ramsdellite titania, under an applied pressure of 10 GPa by HSE => lowest ω_opt(Γ) (< 0 if imaginary) 94.09 cm-1
low-pressure magnesium boron nitride, +1.5% (0001) biaxial strain by r²SCAN+rVV10 => elastic strain energy 3.669 meV atom⁻¹, average in-plane normal stress (+ tensile, − compressive) 3.297 GPa
monoclinic Na2ScBiS4 (space group P2/m, monoclinic) by r²SCAN+D3(BJ)-ATM => mean atomic volume 21.7 Å3/atom
trigonal Ta3NbMo2C6 (space group P3m1, trigonal) by r²SCAN => near-Fermi-level density of states (DOS, window half-width ≈ 0.4 eV) 0.395 states/eV per atom
trigonal LuMn2Sb2 (space group P-3m1, trigonal) by HSE => mean atomic volume 24.9 Å3/atom
tetragonal ZnSc2Hf (space group P4/mmm, tetragonal) by GGA-PBEsol => θD^el 305.3 K
TiVO3 (space group R3c) by optB88-vdW (remark: not the ground state; doubtful: it includes the strain energy of another functional's geometry) => mixing energy relative to V2O3 and Ti2O3 in the R-3c structure -19.42 meV atom⁻¹
CuAlTe2 (space group I-42d) by mBEEF => mean atomic volume 27.2 Å3/atom
rhombohedral GaAl6P6As (space group R3m, rhombohedral) by PET-MAD-S 1.6 (machine-learned potential) (remark: without LO-TO splitting) => ω_max(Γ) 479 cm-1
InAl3SbAs3 (space group P3m1) by GGA-PBEsol (remark: without LO-TO splitting) => ω_max(Γ) 367 cm-1
orthorhombic Pt2PdSn (space group Pmmm, orthorhombic), in the Pt2PdAl lattice by HSE => near-Fermi-level density of states (DOS, window half-width ≈ 0.4 eV) 0.183 states/eV per atom
ZnSe (space group Fm-3m) by HSE03 => calculated band gap 0.00 eV [expt.: ZnSe (F-43m): band gap = 2.69 eV (bulk, UV-Vis absorption)]
orthorhombic RbAuO2 (space group Cmcm, orthorhombic) by WC => mean atomic volume 22.0 Å3/atom [expt.: volume = 20.89 Å³/atom (diffraction)]
orthorhombic Zr2Co2Ag (space group Immm, orthorhombic) by r²SCAN => unit-cell edge length a 4.261 Å, lattice parameter b 5.278 Å, cell length c 7.362 Å, density 8.189 g cm⁻³, average nearest-neighbor distance ⟨dNN⟩ 2.450 Å, min. Ag–1NN distance 2.634 Å
Ti4TaIr3 (space group I4/mmm) by r²SCAN => near-Fermi-level density of states (DOS, window half-width ≈ 0.2 eV) 0.408 states/eV per atom
MgMoAu2 (space group P4/mmm) by LDA => mean atomic volume 15.9 Å3/atom
cubic CoSnSb (space group F-43m, cubic) by PET-OMat-S (machine-learned potential) (remark: without LO-TO splitting) => ω_max(Γ) 162 cm-1
hexagonal Y3LiAl3Ge2 (space group P-62m, hexagonal) by r²SCAN => phonon-induced electrical resistivity parallel to the basal plane at 300 K 32.88 micro-ohm cm, phonon resistivity ρph parallel to c at T = 300 K 38.05 micro-ohm cm, λe-ph 0.339, electron mean free path (EMFP) at 300 K 7.309 nm
trigonal SrRu2O6 (space group P-31m, trigonal), sheared by +0.75% between the [1-100] and [0001] axes by r²SCAN => lowest ω_opt(Γ) (< 0 if imaginary) 104.3 cm-1
Ba2AlTaO6 (space group P4/mmm) by TASK (remark: doubtful) => hole effective mass (harmonic mean over directions) 1.477 mₑ
rhombohedral strontium hexafluoroplumbate (space group R-3m, rhombohedral) by GLLB-SC => calculated band gap 6.18 eV
monoclinic Cs2LiAg3F6 (space group C2, monoclinic), in the Cs2Na3LiF6 lattice by r²SCAN => calculated min. direct gap 2.099 eV
Rb2KAu3Bi2 (space group R-3m), at 1 GPa by GGA-PBEsol => volume change -4.489 %
rhombohedral Tl3BiSe3 (space group R3m, rhombohedral) by GGA-PBEsol => θD^el 108.0 K
rhombohedral CsSr2O6I (space group R-3, rhombohedral) by LDA => hole effective mass (harmonic mean over directions) 2.814 mₑ
ZrPbO4 (space group I-4m2) by GGA-PBEsol => highest Γ-point phonon frequency of the simulation cell 726.0 cm-1
monoclinic Sb3GaAlAs5 (space group Cm, monoclinic) by LDA => ΔHf -0.02 eV/atom
tetragonal Ni5GeSn (space group P4/mmm, tetragonal) by HSE => near-Fermi-level density of states (DOS, window half-width ≈ 0.2 eV) 0.222 states/eV per atom
CuAu-ordered copper aluminium diselenide (space group P-4m2, tetragonal) by rVV10 (remark: without LO-TO splitting) => ω_max(Γ) 353 cm-1
monoclinic ordered Mg0.75Zn0.25Se (space group Cm, monoclinic) by LDA => ΔHf -1.03 eV/atom
orthorhombic GaAlTe3 (space group Cmc21, orthorhombic) by rVV10 => Hill shear modulus 12.53 GPa, Young's modulus E in the Hill approximation 33.08 GPa, highest Γ-point phonon frequency of the simulation cell 261.8 cm-1, Poisson's ratio (Hill) 0.321
trigonal WVS2Se2 (space group P3m1, trigonal) by mBEEF => near-Fermi-level density of states (DOS, window half-width ≈ 0.2 eV) 0.108 states/eV per atom, spin polarisation in the vicinity of the Fermi level -18.56 %, maximum atom-resolved spin moment 1.189 μ_B